First-principles data

Q: What does BLYP give for cubic TaNb6Zn (space group Pm-3)?
A: The DOS within ~0.2 eV of E_F is 1.240 states/eV per atom.

Task: estimate the PET-MAD-S 1.6 (machine-learned potential) result for cubic MgZnRb2F6 (space group Fm-3m).
Answer: lowest zone-center optical phonon frequency (negative if imaginary) 115.9 1/cm

Task: estimate the DFT (PBEsol) result for trigonal RbCsZn2P2 (space group P-3m1).
Answer: bulk modulus B_0 39 GPa

Q: What does GAM give for rhombohedral Ca2LaNbO6 (space group R3)?
A: The direction-averaged optical dielectric constant is 4.447, the long-wavelength index of refraction (isotropic average) is 2.109 and the optical birefringence (extraordinary minus ordinary) is -0.054.

Q: What does SevenNet-0 (machine-learned potential) give for rhombohedral BaSbO3 (space group R-3) (ε_biax = -0.75% in the (11-20) plane) (remark: without LO-TO splitting)?
A: The maximum zone-center phonon frequency (no LO-TO splitting) is 429 1/cm.
In experiments on unstrained BaSbO3 (breathing-distorted cubic perovskite, Fm-3m), the highest zone-centre phonon is 672 cm⁻¹ (powder, Raman scattering).

Q: What does r²SCAN0 give for In6N5P (space group P31m)?
A: The theoretical direct band gap is 1.437 eV.

Q: What does hybrid DFT (HSE06) give for tetragonal KLiZnSe2 (space group I-4m2)?
A: The theoretical band-gap energy is 2.88 eV.

Task: estimate the GLLB-SC result for Ge5SiN8 (space group R-3m).
Answer: theoretical direct band gap 3.957 eV

Task: estimate the DFT (LDA) result for PbP2Te4 (space group R-3m).
Answer: Hill-averaged shear modulus G_H 35.71 GPa, Hill Young's modulus E_H 88.11 GPa, single-crystal elastic constant C11 109.4 GPa, single-crystal elastic constant C12 23.06 GPa and single-crystal elastic constant C13 40.61 GPa

Task: estimate the DFT (r2SCAN) result for PbGe2Si2 (space group R3m).
Answer: lowest zone-center optical phonon frequency (negative if imaginary) 33.13 1/cm

Q: What does hybrid DFT (HSE06) give for trigonal Cs2LiInCl6 (space group P-3m1) (+0.75% [1-100] uniaxial strain)?
A: The average lateral strain is -0.177 %.

Q: What does DFT (r2SCAN) give for tetragonal Y2CoCuC (space group P4/mmm) (in the unit cell of Y2CoPdC)?
A: The net magnetic moment μ is 0.00 μ_B/atom.

Task: estimate the rVV10 result for monoclinic Ga4Te5Se (space group Cm) (remark: doubtful: the gap is so narrow that the bands may be crossed or inverted).
Answer: theoretical band-gap energy 0.06 eV

Q: What does hybrid DFT (HSE06) give for tetragonal La2PtSe (space group P4/mmm)?
A: The DOS within ~0.2 eV of E_F is 0.797 states/eV per atom and the mean magnitude of the group velocity on the Fermi surface is 4.734 10⁵ m/s.

Q: What does hybrid DFT (HSE06) give for orthorhombic TiRhPtAu (space group Pmmm) (in the unit cell of ZrRhPtAu) (remark: without LO-TO splitting)?
A: The maximum zone-center phonon frequency (no LO-TO splitting) is 173 1/cm.

Q: What does DFT (r2SCAN) give for MoVN (space group P3m1) (on the lattice of TiVN)?
A: The theoretical band-gap energy is 0.00 eV.

Q: What does PBEsol0 give for cubic VFeSb (space group F-43m)?
A: The theoretical band-gap energy is 2.07 eV.

Q: What does DFT (PBEsol) give for orthorhombic SnGe2SiO8 (space group Immm)?
A: The low-frequency dielectric constant is 35.4.

Q: What does HSEsol give for rhombohedral Ba2SrLu4O9 (space group R3)?
A: The theoretical band-gap energy is 4.96 eV.

Task: estimate the HSE12s result for tetragonal Cs2AgF5 (space group P4/mmm).
Answer: single-crystal elastic constant C44 5.22 GPa, ν_VRH 0.302, speed of sound (longitudinal, polycrystalline) 2.555 km s⁻¹, transverse sound velocity v_t of the polycrystalline aggregate 1.362 km s⁻¹ and θ_D from elastic constants 159.4 K

Q: What does DFT (r2SCAN) give for BaZn2SiGe (space group Imm2)?
A: The formation energy from the elements is -0.29 eV atom⁻¹.

Task: estimate the hybrid DFT (HSE06) result for MgZn3Zr4Rh4 (space group I4mm) (-2.4% uniaxial strain along [001]).
Answer: theoretical band-gap energy 0.00 eV

Q: What does hybrid DFT (HSE06) give for rhombohedral RbK4AgSb2 (space group R-3m)?
A: The lowest zone-center optical phonon frequency (negative if imaginary) is 37.57 1/cm.

Q: What does DFT (PBEsol) give for tetragonal KNa3S2 (space group P-4m2)?
A: The bulk modulus B_0 is 26 GPa.

Q: What does SCAN give for A15 Mo3Ga?
A: The formation energy from the elements is -0.20 eV atom⁻¹.
When it is measured, the formation enthalpy is -66.4 kJ/mol (powder, high-temperature direct synthesis calorimetry).

Task: estimate the hybrid DFT (HSE06) result for CuNb5 (space group Cmmm).
Answer: formation energy from the elements 0.13 eV atom⁻¹

Task: estimate the DFT (r2SCAN) result for monoclinic Ti10CdIn (space group C2/m) (-3% [100] uniaxial strain).
Answer: volume per atom 17.6 A^3/atom

Q: What does hybrid DFT (HSE06) give for cubic ZrPdAuSn (space group F-43m)?
A: The bulk modulus B_0 is 143 GPa.

Task: estimate the DFT (PBEsol) result for hexagonal Hf6NiGa2 (space group P-62m).
Answer: bulk modulus B_0 129 GPa

Task: estimate the hybrid DFT (HSE06) result for trigonal GeSiC (space group P3m1) (-3% [0001] uniaxial strain).
Answer: volume per atom 13.8 A^3/atom

Q: What does hybrid DFT (HSE06) give for orthorhombic Al3In2As5 (space group Imm2)?
A: The theoretical band-gap energy is 1.71 eV.

Task: estimate the hybrid DFT (HSE06) result for MgNi4Sb (space group F-43m).
Answer: DOS within ~0.2 eV of E_F 0.488 states/eV per atom